## paraelectric LiNbO₃ (R-3c, #167), under biaxial strain of -3% in the (11-20) plane, other dimensions fixed
DFT (PBE) results
mean distance to the nearest neighbour: 1.919 Å
shortest distance from Li to its first shell of neighbours: 1.905 Å
longest distance from Li to its first shell of neighbours: 1.918 Å

## Mg₂GeSiN₄ (Pc, #7), +1.5% [001] uniaxial strain
HSE06@PBE results
theoretical band gap: 4.5 eV

## ZrGeTe4 (Cmc21)
PBE+D3(BJ) results
volume: 28 Å³/atom
experimental value: volume = 29.04 Å³/atom (150 K, diffraction)

## Cd₃SiGe₂N₆ (C2/m, #12)
r2SCAN meta-GGA results
mean distance from the Cd site to its 6 nearest neighbours: 2.439 Å

## rock-salt PbSe (Fm-3m, #225)
r2SCAN meta-GGA results
density: 8.091 g/cm³
mean distance to the nearest neighbour: 3.085 Å
lattice constant a: 6.170 Å
mean distance from the Se site to its 6 nearest neighbours: 3.085 Å
experimental value: density = 8.27 g/cm³ (theoretical (fully dense) density), a = 6.12 Å (cubic, 298 K)

## Mn₃Co₃Pt₂ (P4mm, #99), +2.4% [110] uniaxial strain, lateral dimensions fixed
DFT-LDA results
remark: not the ground state
density of states within about 0.2 eV of the Fermi level: 1.096 states/eV per atom
spin polarisation near the Fermi level: -36.22 %
largest spin moment on one atom: 3.555 μB

## TlGaS2 (I4/mcm)
DFT (PBEsol) results
remark: without LO-TO splitting
top optical phonon: 370 cm-1

## CoPtNi₂Si₄ (Pm, #6)
r2SCAN meta-GGA results
volume: 13 Å³/atom

## Cd₅HgS₃Se₃ (Cm, #8)
DFT (PBE) results
theoretical band gap: 0.4 eV

## TiCo₆Ge₆ (P6/mmm, #191)
DFT (PBE) results
density: 8.214 g/cm³
mean distance to the nearest neighbour: 2.447 Å
lattice constant a: 5.033 Å
lattice constant c: 7.714 Å
mean distance from the Ti site to its 20 nearest neighbours: 3.028 Å

## Sb₄N₅ (I4/m, #87)
DFT (PBEsol) results
energy of formation: 0.7 eV/atom

## CdSnZnO₃ (P4mm, #99)
r2SCAN meta-GGA results
mean electron mass: 0.32 m_e

## SnZn₃S₄ (Cmmm, #65)
SevenNet-l3i5 (machine-learned potential) results
energy of formation: -0.4 eV/atom

## Ge₃Si (C2/m, #12)
Tersoff (force field) results
volume: 22 Å³/atom

## NbSi₃C₂Ge₂ (P3m1, #156)
DFT-LDA results
remark: doubtful: it includes the strain energy of another functional's geometry
energy of formation: 0.1 eV/atom

## LaFe₂Ge₂ (I4/mmm, #139)
DFT-LDA results
remark: doubtful: it includes the strain energy of another functional's geometry
energy of formation: -0.5 eV/atom